First-principles data

r2SCAN run on monoclinic sodium cobalt gallium oxide (Na2CoGaO4) (space group C2/m), +2.4% uniaxial deformation along [010] (remark: without LO-TO splitting) finished: highest phonon wavenumber at q = 0 (without LO–TO splitting) = 585 cm-1
MACE-MPA-0 (machine-learned potential) run on trigonal HfZrSiO6 (space group P3m1) (remark: without LO-TO splitting) finished: highest phonon wavenumber at q = 0 (without LO–TO splitting) = 794 cm-1
SevenNet-0 (machine-learned potential) run on rhombohedral sodium palladium antimonide (NaPd4Sb2) (space group R-3m) (remark: without LO-TO splitting) finished: highest phonon wavenumber at q = 0 (without LO–TO splitting) = 171 cm-1
PET-MAD-S 1.6 (machine-learned potential) run on InGaAsSb (space group Pmm2), -1.5% biaxial strain in the (001) plane (remark: without LO-TO splitting) finished: highest phonon wavenumber at q = 0 (without LO–TO splitting) = 230 cm-1
SevenNet-l3i5 (machine-learned potential) run on cubic perovskite barium titanium oxide (remark: without LO-TO splitting) finished: highest phonon wavenumber at q = 0 (without LO–TO splitting) = 455 cm-1; vs experimental value: BaTiO3 (P4mm): highest zone-centre phonon 515 cm⁻¹ (single crystal, Raman)
SevenNet-l3i5 (machine-learned potential) run on Ti3Mo3Al2C4 (space group P3m1) (remark: without LO-TO splitting) finished: highest phonon wavenumber at q = 0 (without LO–TO splitting) = 653 cm-1
PBEsol run on MgZnSn2O6 (space group R3) (remark: without LO-TO splitting) finished: highest phonon wavenumber at q = 0 (without LO–TO splitting) = 610 cm-1
PET-OMAD-S (machine-learned potential) run on orthorhombic W2Mg3 intermetallic (space group Fmmm) (remark: without LO-TO splitting) finished: highest phonon wavenumber at q = 0 (without LO–TO splitting) = 281 cm-1
PBE run on Ge2STe (space group Pm), +0.8% biaxial strain in the (001) plane (remark: without LO-TO splitting) finished: highest phonon wavenumber at q = 0 (without LO–TO splitting) = 260 cm-1
PBEsol run on ThAu2Al2 (space group P4/nmm) (remark: without LO-TO splitting) finished: highest phonon wavenumber at q = 0 (without LO–TO splitting) = 348 cm-1
PBEsol run on chalcopyrite cadmium germanium diarsenide, -0.75% isotropic strain within the (001) plane (remark: without LO-TO splitting) finished: highest phonon wavenumber at q = 0 (without LO–TO splitting) = 263 cm-1; vs experimental value: unstrained CdGeAs2 (I-42d): highest zone-centre phonon 273.7 cm⁻¹ (room-temperature micro-Raman)
LDA run on brucite-type H2CdO2, -1.6% isotropic strain within the (0001) plane (remark: without LO-TO splitting) finished: highest phonon wavenumber at q = 0 (without LO–TO splitting) = 3499 cm-1; vs experimental value: unstrained H2CdO2 (P-3m1): highest zone-centre phonon 3607 cm⁻¹ (powder, infrared absorption)
PET-MAD-S 1.6+D3(BJ) (machine-learned potential) run on trigonal gallium yttrium phosphide (GaYP2) (space group P3m1) (remark: without LO-TO splitting) finished: highest phonon wavenumber at q = 0 (without LO–TO splitting) = 357 cm-1
PBE run on rhombohedral ZnGeN2 (zinc germanium dinitride) (space group R3m) (remark: without LO-TO splitting) finished: highest phonon wavenumber at q = 0 (without LO–TO splitting) = 741 cm-1; vs experimental value: ZnGeN2 (Pna21): highest zone-centre phonon 785.9 cm⁻¹ (single crystal, polarized micro-Raman)
GFN1-xTB (tight binding) run on NiSi2 (space group Fm-3m) (remark: without LO-TO splitting) finished: highest phonon wavenumber at q = 0 (without LO–TO splitting) = 186 cm-1
BLYP run on LaAgO2 (space group P63/mmc), at 5 GPa (remark: without LO-TO splitting) finished: highest phonon wavenumber at q = 0 (without LO–TO splitting) = 615 cm-1
PBEsol run on tetragonal tin scandium tantalum oxide (Sn2ScTaO6) (space group P4/mmm) (remark: without LO-TO splitting) finished: highest phonon wavenumber at q = 0 (without LO–TO splitting) = 767 cm-1
PET-OMAD-S (machine-learned potential) run on trigonal Al6NP3Sb2 (space group P3m1) (remark: without LO-TO splitting) finished: highest phonon wavenumber at q = 0 (without LO–TO splitting) = 693 cm-1
PBE run on tetragonal NiCuAl2 intermetallic (space group P4/mmm), +1.5% isotropic strain within the (001) plane (remark: without LO-TO splitting) finished: highest phonon wavenumber at q = 0 (without LO–TO splitting) = 354 cm-1
MACE-MPA-0 (machine-learned potential) run on orthorhombic Hf2NSe (space group Pmm2) (remark: without LO-TO splitting) finished: highest phonon wavenumber at q = 0 (without LO–TO splitting) = 355 cm-1
PBE+D3(BJ) run on BiAlO3 (space group P3m1) (remark: without LO-TO splitting) finished: highest phonon wavenumber at q = 0 (without LO–TO splitting) = 731 cm-1
PET-OMAD-S (machine-learned potential) run on tetragonal tantalum platinum silicide (TaPtSi2) (space group P4/mmm) (remark: without LO-TO splitting) finished: highest phonon wavenumber at q = 0 (without LO–TO splitting) = 347 cm-1
PBE+D3(BJ) run on trigonal AsI3 (arsenic(III) iodide) (space group P-31m) (remark: without LO-TO splitting) finished: highest phonon wavenumber at q = 0 (without LO–TO splitting) = 199 cm-1; vs experimental value: AsI3 (R-3): highest zone-centre phonon 216 cm⁻¹ (solid-state vibrational spectra)
r2SCAN+D4 run on orthorhombic calcium dichloride (space group Pnnm) (remark: without LO-TO splitting) finished: highest phonon wavenumber at q = 0 (without LO–TO splitting) = 254 cm-1